First-principles data

monoclinic In₄Ga₃AlP₈ (space group Cm), Vac_P (q = 0) (next to 1 Al and 3 In), calculated in a cell of 32 atoms | DFT-HSE06 (remark: doubtful) | theoretical maximum gap around the Fermi energy: 0.718 eV | total magnetic moment per cell: 0.000 Bohr magnetons | maximum atom-resolved spin moment: 0.000 Bohr magnetons
CsBi2Br7 (space group P-1) | DD-r²SCANH | theoretical maximum gap around the Fermi energy: 4.771 eV | theoretical electronic gap between occupied and empty levels: 4.771 eV
wolframite-type ScTaO₄, Pt_Sc, doped with 12.5% platinum | DFT-HSE06 | theoretical maximum gap around the Fermi energy: 2.073 eV | theoretical electronic gap between occupied and empty levels: 2.073 eV | total magnetic moment per cell: 1 Bohr magnetons | maximum atom-resolved spin moment: 0.591 Bohr magnetons
orthorhombic CsPb₂Cl₅ (space group Immm) | DD-r²SCANH | theoretical maximum gap around the Fermi energy: 5.395 eV | theoretical electronic gap between occupied and empty levels: 5.395 eV [expt.: CsPb2Cl5 (I4/mcm): optical gap 4.27 eV (from a direct Tauc plot, at an unstated temperature, by optical absorption, on a thin single-crystal plate)]
orthorhombic ZnGa₂O₄ (space group Imma), Mg_Zn, 1/4 substitution | DFT-HSE06 | theoretical maximum gap around the Fermi energy: 3.495 eV | theoretical electronic gap between occupied and empty levels: 3.495 eV
tetragonal TiS₂ (space group I4₁/amd), I_S, 1/16 substitution | DFT-HSE06 | theoretical maximum gap around the Fermi energy: 0.407 eV | theoretical electronic gap between occupied and empty levels: 0.000 eV [expt.: undoped TiS2 (P-3m1): band gap 0.2 eV (approximate, degenerate semiconductor)]
2H-SiC (space group P6₃mc) | DFT-HSE06 | theoretical maximum gap around the Fermi energy: 3.162 eV | theoretical electronic gap between occupied and empty levels: 3.162 eV [expt.: band gap 3.3 eV (2H, 298 K, indirect, approximate)]
FrLuO2 (space group P63/mmc) | DD-r²SCANH | theoretical maximum gap around the Fermi energy: 4.689 eV | theoretical electronic gap between occupied and empty levels: 4.689 eV
tetragonal InAl₃As₂Sb₂ (space group P4̄m2), Vac_Al (q = 0) (next to 2 As and 2 Sb), calculated in a cell of 32 atoms | DFT-r2SCAN | theoretical maximum gap around the Fermi energy: 0.907 eV | theoretical electronic gap between occupied and empty levels: 0.000 eV
In2GaAl3N6 (space group Pm), B substituting for Al (site 3 of 3), 1 in 6 | DD-PBE0 | theoretical maximum gap around the Fermi energy: 2.834 eV | theoretical electronic gap between occupied and empty levels: 2.834 eV
orthorhombic In₄Se₃S (space group Pmm2) | rev-vdW-DF2 | theoretical maximum gap around the Fermi energy: 0.367 eV | theoretical electronic gap between occupied and empty levels: 0.367 eV
BeAg2SiTe4 (space group I-4), In substituting for Si, 1 in 4 | DFT-PBEsol | theoretical maximum gap around the Fermi energy: 0.679 eV | theoretical electronic gap between occupied and empty levels: 0.000 eV